Calculated properties

formula	symmetry	experiment	functional	V/N [Å³/atom]
calcite-type FeBO3	-	volume = 8.95 Å³/atom (diffraction)	HSE	8.9
CaC2	I4/mmm	CaC2 (P-1): volume = 16.32 Å³/atom (diffraction)	rev-vdW-DF2	15.6
chalcopyrite GaAgSe2	I-42d	volume = 24.42 Å³/atom (diffraction)	BEEF-vdW	26.5
hcp Ti	-	volume = 17.66 Å³/atom (diffraction)	vdW-DF3-opt2	16.9
Heusler SnNiCu2	-	volume = 13.26 Å³/atom (diffraction)	r²SCAN+rVV10	13.3
half-Heusler CoZrSb	-	-	GGA-PBEsol	18.2
double perovskite WNiBa2O6	-	volume = 13.11 Å³/atom (diffraction)	r²SCAN+rVV10	13.0
β-CrK2O4	-	volume = 16.84 Å³/atom (diffraction)	BEEF-vdW	18.2
Ca5(BO3)3F	Cm	volume = 12.59 Å³/atom (diffraction)	BEEF-vdW	13.1
MnSO4	Cmcm	volume = 12.09 Å³/atom (diffraction)	r²SCAN0	12.0
cotunnite-type SrH2	-	volume = 14.93 Å³/atom (293 K, diffraction)	RPBE	15.6
Li2MoO6Te	P21/c	volume = 12.17 Å³/atom (293 K, diffraction)	HSE	12.2
Ga5Ba4LiSe12	P-421c	volume = 27.35 Å³/atom (93 K, diffraction)	PBE+D3	27.3
berthierite (FeSb2S4)	-	volume = 21.65 Å³/atom (diffraction)	GGA-PBE	20.3
TiCoSn	F-43m	volume = 17.97 Å³/atom (diffraction)	GGA-PBE	17.6
monazite-type SrSeO4	-	volume = 14.52 Å³/atom (diffraction)	BLYP	15.8
α-PtZr	-	PtZr (Pm-3m): volume = 18.13 Å³/atom (diffraction)	vdW-DF3-opt2	19.0
ZrSe3	P21/m	volume = 23.74 Å³/atom (diffraction)	vdW-DF-cx	23.3
Cs2AgVS4	Fddd	volume = 30.87 Å³/atom (diffraction)	optB88-vdW	30.5
cubic perovskite ZrBaO3	-	volume = 14.73 Å³/atom (diffraction)	rVV10	15.3
Cd4As2I3	Pa-3	volume = 30.46 Å³/atom (diffraction)	GGA-PBEsol	30.2
CrSi	P213	volume = 12.33 Å³/atom (diffraction)	AM05	11.7
alpha-MoNa2O4	-	volume = 13.50 Å³/atom (298 K, diffraction)	HSE06+D3	12.9
EuIrGe3	I4mm	-	PBEsol, at 300 K with vibrations, on the crystal relaxed again in that	19.4
hexagonal CuSe	-	volume = 19.31 Å³/atom (diffraction)	r²SCAN0	19.9
alpha-SnSe	Pnma	SnSe (Fm-3m): volume = 27.27 Å³/atom (diffraction)	r²SCAN0	28.3
orthorhombic K2SO4	-	volume = 15.17 Å³/atom (50 K, diffraction)	LAK	15.0
Mo2Hf	Fd-3m	volume = 17.93 Å³/atom (diffraction)	B3LYP	18.3
Cu2BaGeS4	P3121	Cu2BaGeS4 (P31): volume = 21.65 Å³/atom (diffraction)	RPBE	23.1
Au2Lu	I4/mmm	-	LAK	21.0
gupeiite (Fe3Si)	-	volume = 11.34 Å³/atom (diffraction)	vdW-DF3-opt2	10.8
Ba2YGaTe5	Cmc21	volume = 34.73 Å³/atom (153 K, diffraction)	BEEF-vdW	37.3